Simulation summary

Within PET-OMat-S (machine-learned potential), Ni3Hf2S2 [#166] is found to have a B_0 of 136 GPa.

B2 MoW was studied in PBEsol, where its B_0 equals 305 GPa.

Experimentally, unstrained SrS (Fm-3m) has a bulk modulus of 58 GPa. Within PBEsol, rock-salt SrS (+1.5% shear strain between [001] and [110]) is found to have a B_0 of 53 GPa.

Measurements on AlP (F-43m) find a bulk modulus of 95 GPa. zinc-blende AlP was studied in LDA, where its B_0 equals 90 GPa.

HfNiSi [F-43m] was studied in PET-OMAD-S (machine-learned potential), where its B_0 equals 157 GPa.

Within r2SCAN, NbSiC2 [#156] is found to have a B_0 of 199 GPa.

Within r2SCAN, CsCl-type PdCa [#221] is found to have a B_0 of 61 GPa.

As measured, InSb (F-43m) has a bulk modulus of 47 GPa (zincblende). InSb was studied in PET-OMAD-S (machine-learned potential), where its B_0 equals 49 GPa.

Within PBEsol, Hf3TiN4 [#123] is found to have a B_0 of 285 GPa.

Within LDA, B1 ScS is found to have a B_0 of 119 GPa.

Experiment gives MgSiO3 (R-3) a bulk modulus of 212 GPa (ilmenite structure, 298 K, adiabatic). akimotoite (MgSiO3) [R-3] was studied in PBEsol, where its B_0 equals 202 GPa.

AlGaF6 [#148] was studied in PBEsol, where its B_0 equals 39 GPa.

In the lab, unstrained ZnS (sphalerite, F-43m) shows a bulk modulus of 77.1 GPa (298 K, adiabatic, from single-crystal constants). Within PBEsol, cubic ZnS (-2% biaxial strain in the (001) plane) is found to have a B_0 of 86 GPa.

Within PET-OMat-S+D3(BJ) (machine-learned potential), Ba2PI [R-3m] is found to have a B_0 of 27 GPa.

In the lab, BaS (Fm-3m) at ambient pressure shows a bulk modulus of 55.6 GPa. rock-salt BaS (at 4 GPa) was studied in PBEsol, where its B_0 equals 64 GPa.

Within PET-OMAD-S (machine-learned potential), Heusler NbRu2Al (at 6 GPa) is found to have a B_0 of 256 GPa.

antifluorite Li2Te was studied in PET-OMAD-S (machine-learned potential), where its B_0 equals 28 GPa.

HfZr3C4 [#221] was studied in PET-OMAD-S (machine-learned potential), where its B_0 equals 226 GPa.

In the lab, ZnGa2Te4 (alloy, I-42m) shows a bulk modulus of 39.8 GPa (295 K, diamond-anvil X-ray diffraction to 12.1 GPa). defect chalcopyrite ZnGa2Te4 was studied in PET-OMAD-S (machine-learned potential), where its B_0 equals 33 GPa.

Within PET-OMAD-S (machine-learned potential), Li4MgZn3As4 [P-43m] is found to have a B_0 of 54 GPa.

SrBi3 [#221] was studied in optB88-vdW, where its B_0 equals 42 GPa.

TaNbC [#156] was studied in SevenNet-l3i5 (machine-learned potential), where its B_0 equals 235 GPa.

Within PBEsol, Li2CuPb [#216] is found to have a B_0 of 51 GPa.

In the lab, CrSi2 (P6422) shows a bulk modulus of 172 GPa (single crystal). CrSi2 [P6422] was studied in PET-OMAD-S (machine-learned potential), where its B_0 equals 201 GPa.

Zr2HfC3 [#139] was studied in PBEsol, where its B_0 equals 242 GPa.

Experimentally, NbC (Fm-3m) has a bulk modulus of 311 GPa (NaCl type). rock-salt NbC [#225] was studied in PBEsol, where its B_0 equals 322 GPa.

Ca4S3O [#221] was studied in PBEsol, where its B_0 equals 67 GPa.

Within PBEsol, Ga2AlN3 [P3m1] is found to have a B_0 of 193 GPa.

InAlP2 [#156] was studied in PBEsol, where its B_0 equals 76 GPa.

Within PBEsol, GaInAs2 [#166] is found to have a B_0 of 76 GPa.

Within PET-OMAD-S (machine-learned potential), ZrW2 [Fd-3m] is found to have a B_0 of 209 GPa.

LiAlGe [#216] was studied in PET-OMAD-S (machine-learned potential), where its B_0 equals 59 GPa.